Computed values

When Ca₃Ru₂ (#213) is calculated with PBEsol, the formation energy is 0.30 eV/atom. When ScB4As5 (R3m) is calculated with PET-OMat-S (machine-learned potential), the volume is 15.9 Å³/atom. We ran PBE+D3(BJ) on Sn₂Hf₂S₇Se (#156) and found that its formation energy is -1.08 eV/atom. Experimentally, unstrained SnO2 (rutile, P42/mnm) has a highest zone-centre phonon of 777 cm⁻¹ (single crystal, B2g mode). When SnO₂ (#154) (using the TiO₂ cell parameters) is calculated with rigid-ion Morse (force field) (remark: without LO-TO splitting), the highest zone-center phonon is 869 cm-1. As measured, InN (P63mc) has a volume of 15.39 Å³/atom (diffraction). When rock-salt InN is calculated with LDA, the volume is 12.4 Å³/atom. When Mn₂As (#129) is calculated with LDA (remark: doubtful: it includes the strain energy of another functional's geometry), the formation energy is -0.03 eV/atom. When LuGa₂AlO₆ (#146) (R3 configuration, 23% heteroatomic pairs) is calculated with SevenNet-l3i5 (machine-learned potential), the energy relative to the R3 order with 46% unlike pairs is -9.542 meV/atom. We ran PBE on HfFeSe (#216) (+2.4% uniaxial deformation along [111]) and found that its volume is 16.5 Å³/atom. When In₃GaSe₄ (#8) is calculated with HSE06@PBE, the calculated smallest direct gap is 0.873 eV. We ran PBEsol on CoNiSi₂ (#123) (using the CoPdSi₂ cell parameters) and found that its mean distance to the nearest neighbour is 2.500 Å and its mean distance from the Ni site to its 14 nearest neighbours is 2.696 Å. We ran MACE-MPA-0 (machine-learned potential) on HfNbN2 (Pmmn) and found that its shear modulus (Hill average) is 166.4 GPa, its Young's modulus (Hill average) is 423.4 GPa, its Poisson's ratio (Hill average) is 0.272, its longitudinal speed of sound in a polycrystal is 6.934 km/s, its transverse speed of sound in a polycrystal is 3.878 km/s and its elastic Debye temperature is 573.8 K. We ran LDA on MnNiP (#189) (ε_biax = +2.4% in the (101̄0) plane) and found that its magnetic moment is 0.73 μB/atom. When Sn3C3Si2 (P3m1) is calculated with r2SCAN+rVV10+SOC, the density of states within about 0.2 eV of the Fermi level is 0.253 states/eV per atom. When ZrTi₆PtSi₈ (#6) (2.5 GPa) is calculated with r2SCAN, the calculated band gap is 0.00 eV. When Sc₃InN₄ (#139) is calculated with vdW-DF-C09, the calculated band gap is 0.57 eV. We ran WC on PdInSn₂ (#164) and found that its density of states within about 0.2 eV of the Fermi level is 0.408 states/eV per atom and its mean Fermi velocity is 7.383 10⁵ m/s. We ran PBE on cubic Laves phase ZrMn₂ and found that its magnetic moment is 0.51 μB/atom. When WMoS₂Se₂ (#8) (+1.6% uniaxial deformation along [010]) is calculated with PBE+D3(BJ), the static dielectric constant is 13.5. We ran PBEsol on MgHgSnGeO6 (R3) and found that its formation energy is -1.68 eV/atom. When Ge₄Sn (#119) is calculated with LDA (remark: without LO-TO splitting), the highest zone-center phonon is 278 cm-1. We ran PBEsol on Cu₆SeS₅ (#8) (ε_biax = -2.4% in the (010) plane) (remark: doubtful) and found that its mean in-plane stress, positive in tension is -3.474 GPa. When WMo₂N₃ (#12) (+2.4% strain along [001], no Poisson relaxation) is calculated with PBEsol, the density of states within about 0.4 eV of the Fermi level is 0.482 states/eV per atom, the energy relative to the unstrained cell is 13.94 meV/atom and the uniaxial stress, positive in tension is 18.41 GPa. When CoAg₂Cu (#25) (ε_biax = +3% in the (001) plane) is calculated with EAM (force field), the energy relative to the unstrained cell is 11.82 meV/atom and the mean in-plane stress, positive in tension is 4.194 GPa. When Cd₅S₃Se₂ (#160) is calculated with PBE0, the calculated band gap is 2.29 eV. When SnGe₅Si₂ (#156) (P3m1 configuration, 30% heteroatomic pairs) is calculated with PBEsol, the formation energy is 0.06 eV/atom. When PtNi6 (C2/m) (no spin) is calculated with PBEsol, the energy relative to the ferromagnetic start is 45.03 meV per Ni atom. We ran r2SCAN on Mn₃SnO₈ (#186) and found that its magnetic moment is 0.75 μB/atom. When cubic perovskite LaAlO₃ is calculated with PBEsol, the electron effective mass is 0.52 m_e. When CoNiAl₂ (#123) (ε_biax = +1% in the (001) plane) is calculated with PBEsol, the volume is 11.6 Å³/atom. When NiRhF₅ (#63) is calculated with r2SCAN, the magnetic moment is 0.00 μB/atom. When a 2D sheet of WMoSe₃Te (uniaxial strain of -1.5% parallel to the shortest primitive vector) is calculated with PBEsol, the transverse strain in the plane is 0.267 %. When Ge₅Si₃ (#8) (+1.5% uniaxial deformation along [100]) is calculated with PBEsol (remark: doubtful: the gap is so narrow that the bands may be inverted), the hole mass (harmonic mean over directions) is 0.109 m_e.